DFT results

antifluorite lithium telluride, pressurized to 1 GPa by RPBE => orientationally averaged effective hole mass (harmonic average) 0.482 m_0
IF3 (Cmc21) by rev-vdW-DF2 => orientationally averaged effective hole mass (harmonic average) 1.420 m_0
Al4As3Sb (Cm), -0.5% biaxial strain in the (010) plane by DFT-PBEsol => orientationally averaged effective hole mass (harmonic average) 0.212 m_0
Bi5Sb3Se12 (Pm) by r²SCAN+D3(BJ) => orientationally averaged effective hole mass (harmonic average) 1.353 m_0
ordered SnPtS3.5Se0.5 (Cm), -1.5% [100] uniaxial strain by PBE+D3(BJ) => orientationally averaged effective hole mass (harmonic average) 0.543 m_0, E_strain 0.407 meV per atom, uniaxial stress σ (positive in tension) -0.366 GPa
Hf2MgO5 (Cmcm) by WC (remark: doubtful) => orientationally averaged effective hole mass (harmonic average) 1.026 m_0
LuYSi2O7 (C2), +2% [001] uniaxial strain by DFT-PBEsol => orientationally averaged effective hole mass (harmonic average) 2.857 m_0, E_strain 1.946 meV per atom, uniaxial stress σ (positive in tension) 2.649 GPa
2H-aluminum nitride, [0001], [11-20] shear strain component = +1.2% by DFT (LDA) => orientationally averaged effective hole mass (harmonic average) 0.707 m_0, E_strain 0.531 meV per atom, shear component of the stress tensor 1.381 GPa
SnHfSr3O7 (I4mm), +0.75% (001) biaxial strain by DFT-PBEsol => orientationally averaged effective hole mass (harmonic average) 1.323 m_0, E_strain 1.294 meV per atom, mean in-plane normal stress in the tension-positive convention 2.125 GPa
Na2MoO4 (Cmcm) by DFT-r2SCAN => orientationally averaged effective hole mass (harmonic average) 2.143 m_0
Zr4N4SO (Cm) by DFT-PBE => orientationally averaged effective hole mass (harmonic average) 0.784 m_0
Ga3TeSeS, sheet by DFT (LDA) => orientationally averaged effective hole mass (harmonic average) 0.213 m_0
2H-tungsten diselenide, -1% (0001) biaxial strain by PBE+D3(BJ) => orientationally averaged effective hole mass (harmonic average) 0.892 m_0, E_strain 3.049 meV per atom, mean in-plane normal stress in the tension-positive convention -2.427 GPa; vs experiment: WSe2 (1H monolayer, P63/mmc): hole mass 0.4 m_e (monolayer, doped, scanning SET compressibility)
CdMnCl4, sheet by PBE+U (remark: doubtful) => orientationally averaged effective hole mass (harmonic average) 1.108 m_0
ordered Mg0.375Cd0.125Zn0.5O (Pm) by mBJ => orientationally averaged effective hole mass (harmonic average) 1.542 m_0
AlBiSc2O6 (R3) by DFT (LDA) => orientationally averaged effective hole mass (harmonic average) 1.710 m_0